formula	symmetry	system	method	result	measured
orthorhombic TiO(SO₄) (titanium oxysulfate)	No. 62	-	DD-r2SCANH	calculated bandgap 4.94 eV	-
monoclinic Tm₁₃In₂	No. 12	-	r2SCAN+rVV10	shear modulus 29 GPa; elastic modulus 72 GPa	-
rhombohedral CoNi₄H	No. 166	-	DFT-r2SCAN	ΔH_f 0.02 eV/atom	-
cation-ordered wurtzite Zn₃WN₄	-	temperature: 300, mass of: W, mass: 96.0	Boltzmann equation in r2SCAN, with W's mass set to 96	orientation-averaged phonon thermal conductivity at room temperature from the Boltzmann transport equation using r²SCAN and a modified mass for one element 31.46 W m⁻¹ K⁻¹; phonon thermal conductivity κ_ph in the highest-κ direction at room temperature, from the Boltzmann equation with r2SCAN and a modified mass for one element 35.25 W m⁻¹ K⁻¹; lattice thermal conductivity along the least conductive direction at room temperature (BTE, r2SCAN, one element's atomic mass modified) 28.64 W m⁻¹ K⁻¹; ratio of maximum to minimum directional lattice thermal conductivity at room temperature from the Boltzmann transport equation with r2SCAN and an altered atomic mass for one element 1.23; direction-averaged κ_L at room temperature without isotope scattering (r2SCAN phonon BTE, modified atomic mass for one element) 33.15 W m⁻¹ K⁻¹; mean phonon Γ/ω at room temperature (r2SCAN BTE, atomic mass of one species altered) 1.19 %	-
triclinic LaNiO₂(O₂)	No. 2	-	r2SCAN+U	calculated bandgap 1.08 eV	-
orthorhombic HfZr₂N₄	No. 62	-	DFT-r2SCAN	theoretical density 8.47 g/cm³; energy relative to competing phases 50 meV per atom; energy of cohesion 7.05 eV/atom	-
orthorhombic Zn₃Te₂Se	No. 44	temperature: 300	Boltzmann equation in PBEsol	PBEsol-BTE ⟨κ_lat⟩ at room temperature 10.94 W m⁻¹ K⁻¹; lattice thermal conductivity along the least conductive direction at room temperature (BTE, PBEsol) 10.69 W m⁻¹ K⁻¹; κ_L,max/κ_L,min at room temperature from the PBEsol phonon BTE 1.06; mean frequency-normalised phonon broadening at room temperature from Boltzmann transport with the PBEsol functional 1.09 %; fraction of lattice thermal conductivity due to wave-like tunneling at room temperature from the Boltzmann transport equation with PBEsol 0.83 %	-
monoclinic Cu₂Mg(PO₄)₂	No. 14	-	r2SCAN+U	theoretical density 3.63 g/cm³; energy relative to competing phases -4 meV per atom	-
Cs2MgSnTe4	I-42m	-	DFT-HSE06	calculated E_g (direct) 2.20 eV	-
monoclinic NbTe₃	No. 11	-	optB86b-vdW	mean atomic volume 27.1 Å^3/atom	-
β-germanium monotelluride	-	-	DFT-HSE06	calculated bandgap 0.44 eV	GeTe (amorphous): optical gap = 0.5 eV (300 K, photon energy where absorption coefficient is 100 cm-1, optical absorption)
tetragonal SrLa₄Te₅	No. 87	-	r2SCAN+rVV10	bulk elastic modulus 56 GPa	-
tetragonal DyIr₂Si₂	No. 129	(103) surface plane	DFT-r2SCAN	specific surface energy 1.83 J m-2	-
tetragonal ordered AgIn₀.₅Ga₀.₅Se₂	No. 82	-	DFT-HSE06	calculated E_g (direct) 1.18 eV; calculated E_g^SOC 1.11 eV; theoretical density 5.58 g/cm³; energy relative to competing phases 1 meV per atom	AgIn0.5Ga0.5Se2 (alloy, I-42d): band gap = 1.4 eV (optical transmission edge)
orthorhombic Ba₃Pb₂(BO₃)₃Cl	No. 20	-	DFT-HSE06	calculated E_g (direct) 4.41 eV	-
triclinic Rb₂Li₂GeO₄	No. 2	-	TASK	calculated bandgap 5.96 eV	-